HSE06@PBE predicts that the neutral In_Ga defect (site 2 of 3) in Ga3InO6 [Cm, no. 8] (30-atom supercell) has a calculated maximum bandgap in the neighbourhood of the Fermi energy of 3.582 eV and a calculated occupied-unoccupied gap of 3.582 eV. In the lab, (In0.25Ga0.75)2O3 (alloy) shows a band gap of 4.55 eV (film). rSCAN gives Ga2Cu2SSe3 [C2, no. 5] a calculated maximum bandgap in the neighbourhood of the Fermi energy of 0.466 eV and a calculated occupied-unoccupied gap of 0.466 eV. When CuGaS0.5Se1.5 (alloy, I-42d) is measured, the optical gap is 1.67 eV (absorption). LDA gives the C_N defect (site 4 of 4) in InScN2 [P2/m, no. 10] (1 of 12 replaced) a calculated maximum bandgap in the neighbourhood of the Fermi energy of 1.087 eV and a calculated occupied-unoccupied gap of 0.000 eV. LAK predicts that Al9Sc9S2N16 [P31m, no. 157] (two solute atoms far from each other) has a calculated maximum bandgap in the neighbourhood of the Fermi energy of 3.041 eV and a calculated occupied-unoccupied gap of 0.000 eV. GFN1-xTB (tight binding) gives the C_Si defect in zinc blende SiGe (1 of 16 replaced) a calculated maximum bandgap in the neighbourhood of the Fermi energy of 0.337 eV and a calculated occupied-unoccupied gap of 0.337 eV. Experiment gives Si0.5Ge0.5 (alloy, amorphous) an optical gap of 1.43 eV (film, hydrogenated a-Si,Ge:H, about 50 at.% Ge, magnetron sputtered, Tauc plot). LDA predicts that δ-GaSe has a calculated maximum bandgap in the neighbourhood of the Fermi energy of 0.574 eV and a calculated occupied-unoccupied gap of 0.574 eV. In the lab, GaSe (P63mc) shows a band gap of 3.5 eV (film, 1 layer, 77 K, scanning tunnelling spectroscopy). HSE predicts that Rb-site K in RbCdScN2 [#25] (1 in 6) has a calculated maximum bandgap in the neighbourhood of the Fermi energy of 1.185 eV and a calculated occupied-unoccupied gap of 1.185 eV. r²SCAN gives the neutral Va_O defect (next to 1 Sn and 1 Ti) in TiSnBa2O6 [Amm2, no. 38] (30-atom supercell) a calculated maximum bandgap in the neighbourhood of the Fermi energy of 1.498 eV and a calculated occupied-unoccupied gap of 1.498 eV.